Computed values

## SnNaP (space group P63mc)
vdW-DF3-opt2 results
volume: 25 Å3/atom

## ZrGeTe (space group P4/nmm)
DFT-PBE results
calculated band-gap energy: 0.0 eV
measured: band gap 0 eV (tetragonal ZrSiS-type (PbFCl-type), metallic, no gap)

## Na2GeVO5 (space group P4/nmm)
r2SCAN+U results
formation energy from the elements: -2.2 eV atom⁻¹

## Co3Ta (space group P63/mmc)
DFT-r2SCAN results
density: 12.54 g/cc
energy relative to the most stable decomposition products: 21 meV atom⁻¹
atomization energy per atom: 5.62 eV atom⁻¹
density of states at the Fermi level: 0.80 per eV per atom
measured: Co3Ta (α, Cu3Au type, Pm-3m): density 12.25 g/cm³ (X-ray density, metastable phase, X-ray diffraction)

## Pd2Co2Tc (space group P63/mmc)
DFT-r2SCAN results
net magnetization: 0.0 μ_B/atom

## SeO2 (space group P21/m)
r2SCAN+rVV10 results
largest atomic magnetic moment: 0.17 Bohr magnetons
saturation magnetic polarisation J_s: 0.02 T
abs((N_↑ − N_↓)/(N_↑ + N_↓)) at E_F: 38 %
energy gain of the FM state over the most stable alternative spin configuration: 9.8 meV per magnetic atom

## Ag4MoO4 (space group F-43m)
DFT-r2SCAN results
density: 5.58 g/cc
energy relative to the most stable decomposition products: 86 meV atom⁻¹
atomization energy per atom: 4.10 eV atom⁻¹

## BaMg2P2 (space group P-3m1), element: Ba
a learned potential, harmonic, on a structure that the potential relaxed and DFT didn't results
frequency of the softest zone-centre optic mode with a machine-learning interatomic potential (negative when imaginary): 112 cm-1
ω_max(Γ) (MLIP, no LO-TO splitting): 312 cm-1
minimum phonon frequency over cell-doubling q-points with a machine-learned interatomic potential (negative values denote imaginary frequencies): 63 cm-1
most negative phonon frequency (MLIP, 0 if no imaginary modes): 0 cm-1
maximum phonon frequency (machine-learning potential): 378 cm-1
average phonon frequency from a machine-learning interatomic potential: 210 cm-1